Computed values

TlFeF₄ [C2/c] by r2SCAN+U → theoretical least direct gap 2.81 eV
BeAl₂S₄ [Fd3̄m] by HSEsol → theoretical least direct gap 3.12 eV, density 2.82 g/cm³, energy above competing phases -1 meV/atom
W₃TeSe₂S₃ [P2₁] by HSE06 hybrid DFT → theoretical least direct gap 1.73 eV
LiBF₄ [P4̄2m] by HSE06 hybrid DFT → theoretical least direct gap 11.23 eV
Ba₂AuBi [Fm3̄m] by HSE06 hybrid DFT → theoretical least direct gap 1.18 eV
KInSn₂ [C222₁] by HSE06 hybrid DFT → theoretical least direct gap 0.87 eV
KSc2InSe4 [C2/m] by HSE06 hybrid DFT → theoretical least direct gap 1.59 eV
CdZnSiTe₄ [I4̄] by HSE06 hybrid DFT → theoretical least direct gap 1.67 eV
CaAl₂C₂ [P3̄m1] by HSE06 hybrid DFT → theoretical least direct gap 2.77 eV
La₂CuSnO₆ [P2₁/c] by r2SCAN+rVV10 → theoretical least direct gap 0.90 eV
Ca₃SbBr₆ [P3̄m1] by HSE06 hybrid DFT → theoretical least direct gap 2.11 eV
MgBe₄O₅ [I4̄] by r2SCAN meta-GGA → theoretical least direct gap 7.08 eV
KAuI₃ [P2₁/c], spin-paired calculation by r2SCAN+rVV10 → theoretical least direct gap 0.58 eV
Cd₃BeS₄ [P4̄3m] by r2SCANh → theoretical least direct gap 2.69 eV, density 3.41 g/cm³, energy above competing phases 188 meV/atom
BPS₄ [I4̄] by r2SCANh → theoretical least direct gap 3.51 eV, density 2.47 g/cm³, energy above competing phases 24 meV/atom [experiment: BPS4 (alloy, Ibam): band gap = 3.3 eV (UV-vis-NIR spectroscopy); BPS4 (α, orthorhombic, I222): density = 2.12 g/cm³ (calculated from measured lattice parameters, X-ray)]
Li2GeTeO6 [R3] by r2SCANh → theoretical least direct gap 5.40 eV, density 5.01 g/cm³, energy above competing phases -18 meV/atom [experiment: band gap = 4.65 eV (powder, diffuse reflectance)]
γ-Li₃BN₂ by r2SCANh → theoretical least direct gap 4.53 eV, density 1.80 g/cm³, energy above competing phases -198 meV/atom [experiment: Li3BN2 (α, tetragonal, P42212): density = 1.75 g/cm³ (experimental density)]
LiBO₂ [R3] by r2SCANh → theoretical least direct gap 6.83 eV, density 1.87 g/cm³, energy above competing phases 83 meV/atom [experiment: LiBO2 (P21/c): optical gap = 7.56 eV (vacuum-UV transmission cutoff), density = 2.18 g/cm³]
Sc₂O₂Se [P6₃/mmc] by HSE06 hybrid DFT → theoretical least direct gap 2.81 eV
Sc₃AlO₆ [R3̄] by HSE06 hybrid DFT → theoretical least direct gap 6.34 eV
BaRuO₄ [Cc] by r2SCAN meta-GGA → theoretical least direct gap 1.22 eV
KReCl₄ [P4/mmm] by r2SCAN meta-GGA → theoretical least direct gap 1.68 eV
Ca₆Sb₃As [R3̄c] by HSE06 hybrid DFT → theoretical least direct gap 0.52 eV
Li₂SeBr₆ [R3̄] by HSE06 hybrid DFT → theoretical least direct gap 3.23 eV
SrGeOTeS [P2₁2₁2₁] by HSE06+D3 → theoretical least direct gap 2.97 eV, density 4.81 g/cm³
K2BeP2 [Cmc21] by HSE06 hybrid DFT → theoretical least direct gap 2.16 eV
Ag₃FeCl₆ [R3] by r2SCAN+U+rVV10 → theoretical least direct gap 1.32 eV
NiCN₂ [R3̄m] by r2SCAN meta-GGA → theoretical least direct gap 2.06 eV
AgBiS₂ [C2] by r2SCAN+D4 → theoretical least direct gap 1.35 eV
Rb₂NaYCl₆ [Fm3̄m] by HSE06 hybrid DFT → theoretical least direct gap 6.50 eV
NaLi3(SO4)2 [P-1] by HSE06 hybrid DFT → theoretical least direct gap 7.26 eV, density 2.29 g/cm³, energy above competing phases 38 meV/atom
Te₂SO₇ [Pmn2₁] by HSE06 hybrid DFT → theoretical least direct gap 5.01 eV